[PBEsol] VCo6Ge (P4/mmm), biaxially strained by -1% in the (001) plane: V/N = 10.7 Å^3/atom
[r2SCAN] Zr4Fe7Ge6 (Im-3m), biaxially strained by +1.5% in the (001) plane: total magnetic moment per atom = 1.00 μB per atom
[DD-r2SCANH] LuAlH6 (R-3m), P = 2 GPa: computed E_g = 3.32 eV
[PBEsol] KVF2Cl2 (P4/mmm): V/N = 19.7 Å^3/atom
[HSE06] ordered Cd0.5Hg0.5S0.75Se0.25 (Pm): formation enthalpy = -0.49 eV atom⁻¹
[r2SCAN] Mg2SiS4 (P-3m1), +1% axial strain in the [11-20] direction: computed E_g = 2.80 eV
[r2SCAN+D3(BJ)] La4RhAg3 (Pmm2): near-Fermi-level density of states (DOS, window half-width ≈ 0.2 eV) = 0.815 states/eV per atom
[PET-OMat-S (machine-learned potential)] Rh8Cu (I4/mmm): VRH shear modulus G = 116.4 GPa, Young's modulus E in the Hill approximation = 298.1 GPa, elastic stiffness constant C11 = 395.5 GPa, elastic stiffness constant C12 = 115.0 GPa, elastic stiffness constant C13 = 166.3 GPa, elastic stiffness constant C33 = 346.1 GPa
[PBEsol] MgLa3N (Pmmm), biaxially strained by -1% in the (010) plane: V/N = 26.4 Å^3/atom
[PBEsol] CsHfI3 (P63/mmc): crystallographic density D_x = 6.152 g/cm³, avg. NN distance r_NN = 3.109 Å, a-axis lattice constant = 8.467 Å, cell parameter along the c axis = 6.017 Å, avg. NN distance at the Hf site (8 neighbors) = 2.947 Å
[sX-LDA] wurtzite-stannite Cu2CdGeS4 (Pmn21), +0.8% uniaxial strain along [001]: computed E_g = 1.80 eV; vs expt.: unstrained Cu2CdGeS4 (Pmn21): band gap = 2.04 eV (powder, external quantum efficiency edge)
[r2SCAN] FrKAgAuTe2 (P3m1): V/N = 35.0 Å^3/atom
[HISS] C4H12Si (Pnma): computed minimum direct band gap = 7.925 eV, hole effective mass (harmonic mean over directions) = 2.133 mₑ
[PBEsol] CrFe5Cu2 (I4/mmm) (remark: doubtful): formation enthalpy = 0.12 eV atom⁻¹
[PET-MAD-S 1.6 (machine-learned potential)] Mo6SnGe (P4/mmm): formation enthalpy = 0.20 eV atom⁻¹
[vdW-DF2] TiNAt (Pmmn), at the lattice parameters of HfNAt: VRH shear modulus G = 15.95 GPa, Young's modulus E in the Hill approximation = 36.84 GPa, ν (Hill average) = 0.155
[PBEsol] Zn2AuAl (P4/mmm): lowest optical-branch frequency at the BZ center (negative for an imaginary mode) = 62.77 1/cm
[N12] BaAl2PbO6 (R-3) (remark: without LO-TO splitting): highest optical phonon frequency at Γ = 592 1/cm
[PBEsol] ScNb3C2P2 (P3m1), +0.5% axial strain in the [1-100] direction: near-Fermi-level density of states (DOS, window half-width ≈ 0.2 eV) = 0.230 states/eV per atom, strain energy per atom = 0.300 meV/atom, uniaxial tensile stress (negative in compression) = 1.418 GPa
[mBEEF] ordered SnSSe0.75Te0.25 (P3m1): near-Fermi-level density of states (DOS, window half-width ≈ 0.4 eV) = 0.165 states/eV per atom
[r2SCAN] Co3Pt2Ni (P3m1), at the lattice parameters of Ru3Pt2Ni: near-Fermi-level density of states (DOS, window half-width ≈ 0.2 eV) = 0.753 states/eV per atom, spin polarization ratio near the Fermi energy = -57.01 %, highest spin magnetic moment among all atomic sites = 2.197 μB
[HSE06] Al2SSe2 (I41md), [110] axis strained by -3.6%, remaining dimensions unchanged: avg. NN distance r_NN = 2.278 Å, d_min(S–first shell) = 2.193 Å, distance from sulfur to the furthest atom in its first coordination sphere = 2.193 Å
[r2SCAN] ScCo3B2 (P6/mmm), sheared by +0.75% between the [11-20] and [0001] axes: near-Fermi-level density of states (DOS, window half-width ≈ 0.2 eV) = 0.505 states/eV per atom, strain energy per atom = 0.287 meV/atom, τ_shear = 1.223 GPa
[B1WC] VS2H (R3m): computed E_g = 1.89 eV
[PET-MAD-S 1.6+D3(BJ) (machine-learned potential)] C4H5NO4S (P-1), +2% (100) biaxial strain, out-of-plane dimension fixed: strain energy per atom = 0.628 meV/atom, direction-averaged in-plane stress σ_ip (positive for tension) = 0.464 GPa
[HSE06] PbCd4Se5 (Imm2), -3% axial strain in the [001] direction: distance from selenium to the furthest atom in its first coordination sphere = 2.988 Å, average transverse strain = 1.278 %
[PBEsol] Sr2AlNbO6 (Fm-3m), biaxially strained by +0.75% in the (111) plane (remark: doubtful: the result may have an error that comes from the set-up or the analysis): m_e* = 0.88 mₑ
[rVV10] C14H14Br2N2OZn (P-1): V/N = 11.2 Å^3/atom
[PET-OMat-S (machine-learned potential)] ordered Sn0.4Ge0.6S0.4Se0.6 (R3m): V/N = 24.5 Å^3/atom
[PBEsol] Ni3FePt4 (P4/mmm): formation enthalpy = -0.12 eV atom⁻¹
[SevenNet-0 (machine-learned potential)] Ca3CoC4 (C2/m) (remark: doubtful: it relaxed to a cell whose proportions differ from the given one's by over 8%): lowest optical-branch frequency at the BZ center (negative for an imaginary mode) = 71.94 1/cm
[PBEsol] chalcopyrite ZnSiP2, biaxially strained by -1.6% in the (110) plane: m_e* = 0.34 mₑ; vs expt.: unstrained ZnSiP2 (I-42d): electron mass = 0.4 m_e (single crystal)